## orthorhombic GeS$_{2}$ (germanium disulphide) [No. 72]
r²SCAN+rVV10 results
band gap pressure coefficient: -210 meV/GPa
theoretical band gap volume deformation potential: 2.38 eV
theoretical rate of change of the minimum vertical gap with the natural logarithm of volume: 1.15 eV
bulk modulus (K): 11.3 GPa
lab value: GeS2 (amorphous): bulk modulus = 13.5 GPa

## trigonal InBiTeO$_{6}$ [No. 163]
r2SCAN results
band gap pressure coefficient: 15.5 meV/GPa
theoretical band gap volume deformation potential: -2.03 eV
theoretical rate of change of the minimum vertical gap with the natural logarithm of volume: -1.63 eV
bulk modulus (K): 131 GPa

## orthorhombic VCrY$_{2}$O$_{8}$ [No. 22]
r²SCAN+U results
band gap pressure coefficient: 2.0 meV/GPa
theoretical band gap volume deformation potential: -0.27 eV
theoretical rate of change of the minimum vertical gap with the natural logarithm of volume: 0.03 eV
d ln M/d ln V: 0.37
bulk modulus (K): 135 GPa

## skippenite (Bi2TeSe2) [R-3m]
r²SCAN+rVV10 results
band gap pressure coefficient: -97.9 meV/GPa
theoretical band gap volume deformation potential: 2.99 eV
theoretical rate of change of the minimum vertical gap with the natural logarithm of volume: 2.99 eV
bulk modulus (K): 30.5 GPa

## tetragonal Sc$_{2}$CaBaF$_{10}$ [No. 139]
r2SCAN results
band gap pressure coefficient: 27.2 meV/GPa
theoretical band gap volume deformation potential: -2.91 eV
theoretical rate of change of the minimum vertical gap with the natural logarithm of volume: -3.25 eV
bulk modulus (K): 107 GPa

## A-type lutetium sesquioxide [No. 164]
r2SCAN results
band gap pressure coefficient: 34.4 meV/GPa
theoretical band gap volume deformation potential: -5.58 eV
theoretical rate of change of the minimum vertical gap with the natural logarithm of volume: -5.58 eV
bulk modulus (K): 162 GPa
lab value: Lu2O3 (Ia-3): bulk modulus = 161 GPa (powder, sonic resonance)

## tetragonal ZnHgTe$_{2}$ [No. 115]
r²SCAN+rVV10 results
band gap pressure coefficient: 72.6 meV/GPa
theoretical band gap volume deformation potential: -3.46 eV
theoretical rate of change of the minimum vertical gap with the natural logarithm of volume: -3.46 eV
bulk modulus (K): 47.7 GPa

## rhombohedral LuTlS$_{2}$ [No. 166]
r2SCAN results
band gap pressure coefficient: -16.2 meV/GPa
theoretical band gap volume deformation potential: 0.85 eV
bulk modulus (K): 52.3 GPa